DFT results

Q: What does HSE06 give for Li<sub>4</sub>BaSb<sub>2</sub> [P6<sub>3</sub>/mmc]?
A: The calculated minimum direct band gap is 1.67 eV.

Task: estimate the HSE06 result for cerium(IV) silicate (CeSiO<sub>4</sub>) [Cmcm].
Answer: calculated minimum direct band gap 2.83 eV

Task: estimate the r2SCAN+rVV10 result for Na3NbSe4 [I-43m].
Answer: calculated minimum direct band gap 1.53 eV

Task: estimate the HSE06 result for Zn<sub>2</sub>GeSiSb<sub>4</sub> [I-4].
Answer: calculated minimum direct band gap 0.94 eV

Task: estimate the HSE06 result for orthorhombic lead chloride.
Answer: calculated minimum direct band gap 4.97 eV
Experiment gives it a band gap of 4.88 eV (orthorhombic, 298 K).

Task: estimate the r2SCAN result for CsKLi<sub>12</sub>S<sub>7</sub> [P-6].
Answer: calculated minimum direct band gap 4.46 eV

Task: estimate the HSE06 result for BaZnSbF [P4/nmm].
Answer: calculated minimum direct band gap 0.18 eV, density 5.84 g/cm3 and energy relative to competing phases -14 meV/atom

Q: What does HSE06 give for gallium(I) tetrachloroaluminate (GaAlCl<sub>4</sub>) [Pnna]?
A: The calculated minimum direct band gap is 5.48 eV.

Task: estimate the HSE06 result for barium calcium tungstate (Ba<sub>2</sub>CaWO<sub>6</sub>) [R-3].
Answer: calculated minimum direct band gap 4.36 eV
Experimentally, Ba2CaWO6 (I4/m) has a band gap of 3.6 eV (powder, diffuse reflectance).

Task: estimate the r2SCAN+D4 result for SbAsOSe<sub>2</sub> [P2<sub>1</sub>/c].
Answer: calculated minimum direct band gap 1.18 eV

Task: estimate the HSE06 result for RbCa2Nb3O10 [P4/mmm].
Answer: calculated minimum direct band gap 3.54 eV

Task: estimate the HSE06 result for Pt<sub>3</sub>Sn<sub>2</sub>Se<sub>6</sub> [P3m1].
Answer: calculated minimum direct band gap 0.97 eV, density 7.90 g/cm3 and energy relative to competing phases 24 meV/atom

Q: What does HSE06 give for LiZnNb<sub>3</sub>O<sub>9</sub> [P3c1]?
A: The calculated minimum direct band gap is 4.63 eV.

Q: What does r2SCAN+rVV10 give for KICl2 [Pbca]?
A: The calculated minimum direct band gap is 2.81 eV.

Task: estimate the HSE06 result for tungsten difluoride dioxide (WO<sub>2</sub>F<sub>2</sub>) [Fmm2].
Answer: calculated minimum direct band gap 5.45 eV

Task: estimate the HSE06 result for stannite Cu2HgGeS4 [I-42m].
Answer: calculated minimum direct band gap 1.12 eV
Experimentally, Cu2HgGeS4 (high-temperature orthorhombic, Pmn21) has a band gap of 1.6 eV.

Task: estimate the HSE06 result for gold(I) cyanide (AuCN) [R3m].
Answer: calculated minimum direct band gap 4.34 eV and calculated band gap with SOC 3.80 eV

Q: What does HSE06 give for Be(OH)F [Pmn2<sub>1</sub>]?
A: The calculated minimum direct band gap is 8.18 eV.

Task: estimate the HSE06 result for wurtz-stannite Ag<sub>2</sub>CdGeS<sub>4</sub>.
Answer: calculated minimum direct band gap 1.79 eV
When Ag2CdGeS4 (Pna21) is measured, the band gap is 2.32 eV (UV/vis/NIR diffuse reflectance).

Task: estimate the HSE06 result for half-Heusler ScPtSb.
Answer: calculated minimum direct band gap 1.37 eV and density 9.45 g/cm3

Task: estimate the HSE06 result for osmium diselenide (OsSe<sub>2</sub>) [Pnnm].
Answer: calculated minimum direct band gap 1.15 eV

Task: estimate the HSE06 result for lead molybdate (PbMoO<sub>4</sub>) [P4/nbm].
Answer: calculated minimum direct band gap 3.03 eV

Q: What does r2SCAN give for Cs<sub>2</sub>CuP [Cmcm]?
A: The calculated minimum direct band gap is 1.27 eV.

Task: estimate the r2SCAN+rVV10 result for trisodium phosphate (Na<sub>3</sub>PO<sub>4</sub>) [C2].
Answer: calculated minimum direct band gap 4.99 eV